At the r2SCAN+SOC level, C2SiSnY6 in Fm-3m shows an E_form of -0.72 eV/atom.

According to r2SCAN, Rb3TeF in Pm-3m (+1% biaxial strain in the (001) plane) has an E(ε) − E(0) of 0.958 meV per atom and a mean in-plane stress (negative in compression) of 0.445 GPa.

At the SCAN0 level, Al3P2Sb in I-4m2 (-1% [001] uniaxial strain) shows a computed electronic band gap of 2.47 eV.

According to LDA, AlB2-type CaSi2 (under 10 GPa pressure) (remark: without LO-TO splitting) has a top zone-centre optical mode of 492 cm^-1. Experiment gives CaSi2 (layered Zintl phase, R-3m) at ambient pressure a highest zone-centre phonon of 415 cm⁻¹ (powder, Raman spectroscopy).

At the HSE12 level, AlBP2 in P3m1 (under 6 GPa pressure) shows a computed electronic band gap of 1.19 eV.

At the r2SCAN level, FeLa3Sb in P4mm (remark: doubtful) shows a mean NN distance of 2.699 Å.

According to PBEsol, In3Mg3Ni2Zn in P-62m has a bulk modulus K of 77 GPa.

According to r2SCAN, CdMgO3Zn in P1 has a computed direct band gap of 1.402 eV.

According to MACE-MPA-0 (machine-learned potential), CuAu-type CuInS2 (remark: without LO-TO splitting) has a top zone-centre optical mode of 283 cm^-1. Measurements on CuInS2 (I-42d) find a highest zone-centre phonon of 328 cm⁻¹ (infrared spectroscopy).

At the r2SCAN level, C2HfV2 in R-3m shows an E_form of -0.69 eV/atom.

According to r2SCAN, Ni2PdZn in P4/mmm has a theoretical density of 9.775 g/cm^3, a mean NN distance of 2.551 Å, an a of 3.607 Å, a unit-cell edge length c of 3.775 Å and an average nearest-neighbor distance at the 12-coordinate Zn site of 2.591 Å.

According to r2SCAN, As2Mg in I4122 has a theoretical density of 3.995 g/cm^3, a mean NN distance of 2.529 Å, an a of 7.936 Å, a unit-cell edge length c of 4.597 Å and an average bond length from Mg to its 4 closest atoms of 2.666 Å.

According to HSE06, Al2PtTi in P4/mmm (remark: doubtful: it includes the strain energy of another functional's geometry) has an E_form of -0.82 eV/atom.

At the SevenNet-0 (machine-learned potential) level, CdCu2Ru2Zn3 in Fmmm (biaxially strained by +2% in the (001) plane, cell otherwise fixed) (remark: without LO-TO splitting) shows a top zone-centre optical mode of 216 cm^-1.

According to PET-MAD-S 1.6 (machine-learned potential), Al2Te4Zn in P-42m has an E_form of -0.59 eV/atom.

At the PET-OMAD-S (machine-learned potential) level, rhombohedral BaBiO3 in R-3 (sheared by +2.25% between the [1-100] and [0001] axes) (remark: doubtful: the cells may differ in a second way, such as a distortion that only some of them made, so their differences needn't come from the stated change; without LO-TO splitting) shows a top zone-centre optical mode of 489 cm^-1. Experiment gives unstrained BaBiO3 (monoclinic distorted perovskite, C2/m) a highest zone-centre phonon of 570 cm⁻¹ (Raman scattering).